Simulation summary

Formula, Symmetry, Theory, V/N [A^3/atom], experimental value
CsPbBiS3, P3m1, r²SCAN+rVV10, 29.1, -
AuYSi, P6_3mc, PBE, 20.8, volume 20.03 Å³/atom (diffraction)
AlBiF6, Fm-3m, r2SCAN, 16.8, -
KAu (potassium auride), Fm-3m, HSE06, 40.0, -